Within r2SCAN, rutile (TiO2) (biaxially strained by -1% in the (001) plane) is found to have a hole mass (harmonic mean over directions) of 2.074 m_e, an energy relative to the unstrained cell of 2.823 meV/atom and a mean in-plane stress, positive in tension of -3.972 GPa. Measurements on unstrained TiO2 (anatase, I41/amd) find a hole mass of 0.8 m_e (298 K).
rock-salt SnTe was studied in LDA, where its shear modulus (Hill average) equals 32.82 GPa, its Young's modulus (Hill average) equals 80.48 GPa, its elastic constant C11 equals 141.7 GPa, its elastic constant C12 equals 2.64 GPa, its elastic constant C44 equals 18.80 GPa and its Poisson's ratio (Hill average) equals 0.226. When it is measured, the shear modulus is 20.8 GPa (isotropic average of measured elastic constants), the Young's modulus is 51.2 GPa (ultrasonic pulse echo), the C11 is 109.3 GPa (298 K), the C12 is 7.5 GPa (298 K), the C44 is 9.69 GPa (298 K) and the Poisson's ratio is 0.267 (isotropic average of measured elastic constants).
Within SCAN, HfZrSe4 (Cmmm) is found to have a volume of 26 Å³ per atom.
ordered Ta0.5Nb0.5N (#174) was studied in PET-MAD-S 1.6 (machine-learned potential), where its shear modulus (Hill average) equals 178.0 GPa, its Young's modulus (Hill average) equals 440.8 GPa, its elastic constant C11 equals 493.6 GPa, its elastic constant C12 equals 202.1 GPa, its elastic constant C13 equals 128.2 GPa and its elastic constant C33 equals 623.3 GPa.
Within PBE, BaSrTiSnO6 (Pmmm) (at 7.5 GPa) is found to have a lowest optical phonon at the zone centre (negative if imaginary) of -194.8 cm⁻¹.
Sn3BrI5 (#156) was studied in rVV10, where its volume equals 40 Å³ per atom.
Within r2SCAN, cubic perovskite MgKH3 ((001)-plane biaxial strain: +1.5%, cell clamped out of plane) is found to have an energy relative to the unstrained cell of 1.317 meV/atom and a mean in-plane stress, positive in tension of 1.308 GPa.
Within TPSS, InCuO2 (#99) is found to have a density of states within about 0.2 eV of the Fermi level of 0.366 states/eV per atom and a mean Fermi velocity of 4.949 10⁵ m/s.
Within MACE-MPA-0 (machine-learned potential), ordered Hg0.5Zn0.5Te (#160) is found to have a volume of 33 Å³ per atom.
TiSi3O8 (#143) (at a pressure of 1.5 GPa) was studied in PBEsol, where its volume equals 17 Å³ per atom.
Ba2SrF6 (#164) (+2.25% shear, axes [0001] and [11-20]) was studied in PBEsol, where its energy relative to the unstrained cell equals 0.813 meV/atom and its shear stress equals 0.646 GPa.
Within PET-OMat-S (machine-learned potential), WVC (Pna21) is found to have a formation energy of -0.3 eV per atom.
PtK2F6 (#164) was studied in HSE06@PBE, where its computed smallest direct gap equals 4.762 eV.
MoTaN2 (#187) was studied in PBEsol, where its formation energy equals -0.9 eV per atom.
Ga2NP (#156) was studied in PET-OMat-S (machine-learned potential), where its volume equals 16 Å³ per atom.
Within LDA, ordered Hf0.5Zr0.5N (#187) ((0001)-plane biaxial strain: +2.4%, cell clamped out of plane) is found to have a computed band gap of 0.0 eV.
AlScYN3 (#156) was studied in PBEsol, where its computed smallest direct gap equals 1.393 eV.
CuCo (#59) was studied in PET-OMat-S (machine-learned potential), where its formation energy equals 0.1 eV per atom.
ScFeBi2O6 (#146) was studied in PBE, where its magnetic moment equals 0.5 μB per atom.
Within r2SCAN, CsAsBr4 (#65) is found to have a density of 3.585 g/cm³, a mean distance to the nearest neighbour of 2.790 Å, a lattice constant a of 10.88 Å, a lattice constant b of 10.98 Å, a lattice constant c of 4.091 Å and a mean distance from the Br site to its first shell of neighbours of 2.684 Å.
Within HSE06@PBE, ZnO (#194) is found to have a computed band gap of 2.4 eV. Experimentally, ZnO (phase not stated) has a band gap of 3.37 eV (direct, bulk, approximate).
Within PBE0@PBE, ordered In0.5Ga0.5N (#8) is found to have a computed band gap of 2.1 eV. In the lab, In0.5Ga0.5N (alloy, wurtzite, P63mc) shows a band gap of 1.75 eV (film, 295 K, optical absorption).
Within PET-OMat-S (machine-learned potential), ordered Ga0.5Al1.5BN3 (#157) (remark: without LO-TO splitting) is found to have a highest zone-center phonon of 913 cm⁻¹.
ordered BaZr0.5Ti0.5O3 (#123) (relaxed from P4/mmm) was studied in PBE, where its lattice constant a equals 5.830 Å, its lattice constant c equals 4.160 Å, its density equals 5.986 g/cm³, its mean distance to the nearest neighbour equals 2.206 Å and its shortest distance from Ti to another atom equals 1.998 Å.
ordered ZrW0.5Mo1.5N3 (#156) (biaxially strained by -1% in the (11-20) plane) was studied in PBEsol, where its volume equals 10 Å³ per atom.
DyPt2Si2 (P4/nmm) (on the lattice of LaPt2Si2) was studied in PBEsol, where its magnetic moment equals 0.9 μB per atom.
RuZrBa2O6 (#65) (at the lattice parameters of Ba2TiRuO6) was studied in PBE (remark: doubtful), where its magnetic moment equals 0.1 μB per atom.
PtAg3 (Pm-3m) was studied in r2SCAN, where its formation energy equals 0.0 eV per atom.
NbTaHfC3 (#156) (-3% uniaxial strain parallel to [0001]) was studied in r2SCAN+rVV10, where its density of states within about 0.2 eV of the Fermi level equals 0.238 states/eV per atom.
Within PBE, ordered Ga0.4Al0.6 (#12) (biaxially strained by -1.2% in the (001) plane) is found to have a longest distance from Ga to its first shell of neighbours of 3.001 Å and a strain normal to the (001) plane of 1.618 %.
Within PBE, Co9Fe2Mn (#123) is found to have a volume of 11 Å³ per atom.
GaY2LaO6 (#156) was studied in MACE-MPA-0 (machine-learned potential), where its formation energy equals -3.0 eV per atom.